Benchmark for C6H24B2CrN2 (C2/c)

Volume
- calculated, r²SCAN+rVV10: 7.88 Å³/atom
- lab: 8.41 Å³/atom (diffraction)